Computed values

## WMoS2Se2 (Pm, monoclinic), sheet, 1 layer
PBE+D3(BJ) results
computed smallest direct gap: 1.655 eV
expt.: WMoS2Se2 (alloy, P63/mmc): optical gap = 1.74 eV (nanostructure, UV-Vis absorbance)

## C14 Be2Mo, neutral molybdenum antisite on the beryllium site (Mo_Be) (site 2 of 2), 36-atom cell
PBEsol results
density of states within about 0.4 eV of the Fermi level: 0.354 states/eV per atom

## Zn6S3SeTe2 (Pmm2, orthorhombic), neutral lithium interstitial (Li_i), 24-atom cell, from the pure elements
r²SCAN results
remark: doubtful: it includes the strain energy of another functional's geometry
defect formation energy: 0.9 eV

## HfPdSi (Pnma, orthorhombic), tantalum-on-hafnium substitution (Ta_Hf), 25% Ta
PBE results
lattice constant a: 6.544 Å
lattice constant b: 3.868 Å
lattice constant c: 7.568 Å
mean distance from the doped site to its 15 nearest neighbours: 3.018 Å
change in volume per atom: -1.819 %

## Si2N2O (Cmc21, orthorhombic), (110) surface plane, 4.7 Å film
PBE0 results
electron affinity: 2.5 eV

## LaSc7 (P-6m2)
PBEsol results
remark: doubtful: the cell and its end members may not have kept one structure
energy of mixing from Sc and La in the P63/mmc structure: 37.76 meV/atom

## GaAlN2 (R3m), (11-20) surface, 9.5 Å film
PBE results
mean distance to the nearest neighbour: 1.875 Å
distance between the film's outermost nuclei: 8.066 Å
shortest distance between two atoms: 1.801 Å

## ZrTiN2 (R-3m), (11-20) surface, 6.2 Å film
PET-MAD-S 1.6 (machine-learned potential) results
surface energy: 2.9 J/m²

## GeSiO4 (Cmmm), (010) surface, 9.2 Å film
HSE06@PBE results
ionization potential: 8.9 eV

## MgBi (P-6m2), (11-20) surface, 5.5 Å film
PBEsol results
work function: 3.1 eV

## MnFeCo (P3m1, trigonal)
PBEsol results
lattice constant a: 2.420 Å
lattice constant c: 5.945 Å
density: 9.345 g/cm³
mean distance to the nearest neighbour: 2.399 Å
mean distance from Co to its 12 nearest neighbours: 2.431 Å

## Ti4CN3 (R-3m, rhombohedral), chlorine-on-carbon substitution (Cl_C), 1 in 4
PBEsol results
density of states within about 0.4 eV of the Fermi level: 0.366 states/eV per atom